Calculated properties

Compound	Space group	Functional	Remark	Result	expt.
Cs2Mg2Te3	C2/m, #12	r2SCAN+rVV10	-	mass per unit volume 4.14 g/cc; energy above the convex hull of competing phases 37 meV per atom; crystal binding energy relative to isolated atoms 3.03 eV atom⁻¹	-
MgCrV(PO4)2(OH)2	P-1, #2	r2SCAN+U	-	V/N 10.3 Å3/atom	-
(31-1) Y5Au2 surface	C2/c, #15	DFT-r2SCAN	perhaps lowered by a distortion	specific surface energy 1.16 J/m2	-
(31-2) Hf4ZrC4 surface	C2/m, #12	DFT-r2SCAN	-	specific surface energy 1.94 J/m2	-
ErMn6Sn6	P6/mmm, #191	DFT-r2SCAN	4f moments left out	net magnetic moment μ 0.00 μB/atom	saturation moment per atom 0.3 μB (4.2 K, high-field free-powder magnetisation)
Sc2MgIr3	Cmmm	r2SCAN, intrinsic part, bands filled at 300 K	-	SHC for spin along the spin-current direction (r2SCAN) 35 ħ/e S/cm; intrinsic spin Hall conductivity calculated with r²SCAN -34 ħ/e S/cm	-
InGeAs	Imm2, #44	r2SCAN+rVV10	-	shear modulus μ 34 GPa; Young's modulus 87 GPa	-
(103) AgZnGaTe3 surface	I-42d, #122	r2SCAN+rVV10	-	specific surface energy 0.46 J/m2	-
(105) Fe4CoSiB2 surface	I4/mcm, #140	DFT-r2SCAN	-	specific surface energy 2.42 J/m2	-
Li2NiMn(PO4)2	Pmc21	r2SCAN+U	without LO-TO splitting	highest phonon wavenumber at q = 0 (without LO–TO splitting) 1133 cm^-1	-
Pr2MnZrO6	P21/c	r2SCAN+U	without scattering by spins	r2SCAN+U phonon thermal conductivity in the a direction at 300 K from Boltzmann transport theory 3.48 W/m·K; lattice thermal conductivity along the b axis at 300 K (BTE, r2SCAN+U) 2.84 W/m·K; r²SCAN+U Boltzmann transport lattice thermal conductivity κ_lat along [001] at 300 K 3.04 W/m·K; lattice thermal conductivity along the most conductive direction at 300 K (BTE, r2SCAN+U) 3.48 W/m·K; κl,avg (300 K, isotopically pure, BTE, r²SCAN+U) 3.08 W/m·K	-
LiIr	P-6m2	the Boltzmann equation for a metal (r2SCAN, scaled by Ziman's formula, with PBEsol's spin-orbit correction)	-	ρph(77 K) from Ziman's formula (r2SCAN, with any SOC correction) 2.79 μΩ-cm	-